Simulation summary

Ni2Fe3 (space group P-3m1, #164) / mBEEF / magnetic moment: 2.1 μB per atom; vs observed: Fe0.6Ni0.4 (alloy, Fm-3m): saturation moment per atom 1.8 μB (experimental value quoted from Swartzendruber et al.)
BiAgCa (space group P6_3mc, #186), P = 6 GPa / PET-OMat-S (machine-learned potential) / volume: 24 Å³/atom